formula, space group, case, experimental value, theory, remark, cell volume per atom [Å3/atom]
ordered Mg₀.₇₅Zn₀.₂₅O, "Pm3̄m, cubic", -1% biaxial strain in the (001) plane, -, rigid-ion Morse (force field), -, 9.3
CuTa₃, "Pm3̄n, cubic", -, -, PET-OMAD-S (machine-learned potential), -, 16.3
KMgAgTe2, I-4m2, -, -, PET-OMAD-S+D3(BJ) (machine-learned potential), -, 27.5
RuSi₂YZn, "I4̄m2, tetragonal", -, -, AM05, -, 16.1
PbSi2CGe2, P3m1, +3% biaxial strain in the (11-20) plane, -, PET-OMat-S (machine-learned potential), -, 22.0
CdPbSe₂, "P4/nmm, tetragonal", -, -, HSE06 hybrid DFT, -, 26.5
Be₂MgSSe₂, "Cc, monoclinic", -, -, DFT (PBEsol), -, 18.6
AgSCO3F3, R-3, -, "volume = 14.78 Å³/atom (100 K, diffraction)", HSE06+D3(BJ), -, 14.8
Pb₂S₂Se₃Sn₃, "Imm2, orthorhombic", -, -, PET-OMat-S (machine-learned potential), -, 27.7
C₂N₂TaZr₃, "P6̄m2, hexagonal", -, -, MS1, -, 12.0
MoRh2Al, P4/mmm, -, -, PET-OMAD-S (machine-learned potential), -, 13.7
CaClI, "C2/m, monoclinic", -, -, PET-MAD-S 1.6+D3(BJ) (machine-learned potential), -, 33.8
V2MoRh, P4/mmm, -, -, DFT (PBEsol), -, 13.6
ordered IrCo₂Al₀.₅Ga₂.₅, "I4/mmm, tetragonal", -, -, HSE03, doubtful, 12.8
O₂Si, "Ibam, orthorhombic", -3.6% biaxial strain in the (010) plane, unstrained O2Si (P3221): volume = 12.57 Å³/atom (diffraction), non-SCC DFTB (tight binding), -, 12.2
C₄CrSi₂Ti, "P3m1, trigonal", -, -, MACE-MPA-0 (machine-learned potential), -, 11.2
ordered In₀.₂Ga₀.₈Sb, "R3m, rhombohedral", at 4.5 GPa, -, PET-OMAD-S (machine-learned potential), -, 27.4
Ag4CuSi, P4/mmm, -, -, HISS, -, 18.6
CuIrNbRu, "Pmmm, orthorhombic", -, -, MACE-MPA-0 (machine-learned potential), -, 14.4
VWP2, Imm2, -, -, TM, -, 13.6
InS₆Sc₃, "R3, rhombohedral", -, -, HSE06 hybrid DFT, -, 21.4
Rb2PbZnF6, Fm-3m, at 5 GPa, -, r2SCAN meta-GGA, -, 16.3
CoNi₃Si₈, "Cmmm, orthorhombic", -, -, DFT (PBEsol), -, 12.8
La2Co2SnSi, P4mm, -, -, DFT (PBEsol), doubtful: it relaxed to a cell whose proportions differ from the given one's by over 8%, 20.9
ordered Ga₀.₂₅Al₀.₇₅P₀.₇₅Sb₀.₂₅, "P3m1, trigonal", -, -, DFT-LDA, -, 21.9
GaMnNiRu, "I4̄m2, tetragonal", -, -, r2SCAN meta-GGA, -, 12.8
CuSn₄, "Ccce, orthorhombic", -2% uniaxial strain along [010], -, DFT (PBEsol), -, 23.2
CsGeH3, R3m, -, -, PET-OMAD-S (machine-learned potential), -, 18.9
PbPo, "F4̄3m, cubic", -, PbPo (Fm-3m): volume = 35.77 Å³/atom (diffraction), HSE06 hybrid DFT, -, 51.1
AsGa₃P₂, "P3m1, trigonal", -, -, WC, -, 21.4
Ag₂AlTi, "Fm3̄m, cubic", -, -, HSE06 hybrid DFT, -, 16.5
AlGa₂NP₂, "Imm2, orthorhombic", at 8 GPa, -, AM05, -, 15.8